crystal	space group	system	method	volume [Å³/atom]	experimental value
tetragonal lanthanum vanadate	#141	at p = 1.5 GPa	mBEEF	15.0	LaVO4 (P21/c) at ambient pressure: volume = 13.91 Å³/atom (diffraction)
ScGa2	#11	-	HISS	18.3	ScGa2 (Imma): volume = 18.06 Å³/atom (diffraction)